Task: estimate the PBEsol result for an Al2MnMo3C2(11-20) slab in P3m1 (t_film = 5.9 Å).
Answer: work function Φ 4.13 eV

Task: estimate the HSE06 result for Ge substituting for P in KPO2H2 in C2/c (1 in 4).
Answer: calculated widest band gap in the vicinity of the Fermi level 5.138 eV, calculated energy gap between occupied and unoccupied states 0.875 eV, total spin magnetic moment of the cell 1 μ_B and maximum site-projected spin moment 0.320 μ_B

Q: What does r2SCAN give for an AlPt2Co3(101) slab in P4/mmm (t_film = 10.4 Å)?
A: The net magnetization is 1.00 Bohr magnetons per atom.

Task: estimate the r2SCAN result for a Pd2MgSb(110) slab in Fm-3m (t_film = 4.6 Å).
Answer: work function Φ 4.10 eV

Task: estimate the r2SCAN result for In incorporated on the Mg sublattice (In_{Mg}) in V2MgO4 in I4_1/amd (1 of 4 replaced) (remark: not the ground state).
Answer: unit cell dimension a 6.025 Å, unit-cell parameter c 8.371 Å, doped-site bond distance d_avg, averaged over the 4 nearest neighbours 2.060 Å and relative change in volume per atom 2.871 %

Task: estimate the r2SCAN+rVV10 result for a TiNi(010) slab in Pnma (t_film = 6.1 Å).
Answer: work function Φ 4.45 eV

Task: estimate the HSE06 result for La3Li4SbO8 in I4mm.
Answer: volume per atom 14.1 A^3/atom

Task: estimate the HSE06 result for an InAg(10-10) slab in P6/mmm (t_film = 13.1 Å) (remark: doubtful: it includes the strain energy of another functional's geometry).
Answer: surface energy per unit area 0.49 J m⁻²

Task: estimate the PBEsol result for AuIr2La3Mg3 in P-62m.
Answer: bulk modulus K 81 GPa

Q: What does LDA give for Cd incorporated on the In sublattice (Cd_{In}) in InTlCu2S4 in I-4 (1 of 4 replaced) (remark: doubtful: it includes the strain energy of another functional's geometry)?
A: The ΔE_sub is 0.37 eV.

Q: What does r2SCAN give for AlTiZr2 in Fm-3m?
A: The unit cell dimension a is 6.857 Å.
Measurements on AlTiZr2 (Fm-3m) find a = 6.842 Å.

Task: estimate the r2SCAN result for Al3Ta5 in Cmmm.
Answer: D(E) averaged from about 0.4 eV below to about 0.4 eV above EF 0.555 states/eV per atom